Calculated properties

platinum(II) sulfide [#186] by PBEsol -> average volume per atom 18.0 Å^3/atom [measured: PtS (P42/mmc): volume = 18.36 Å³/atom (diffraction)]
Fe2Co2Ga [#166] by PBEsol -> average volume per atom 11.2 Å^3/atom
Co2WAl2 [I4/mmm] by PBEsol -> average volume per atom 13.2 Å^3/atom
Ba4N2S [#227] by r2SCAN -> average volume per atom 31.3 Å^3/atom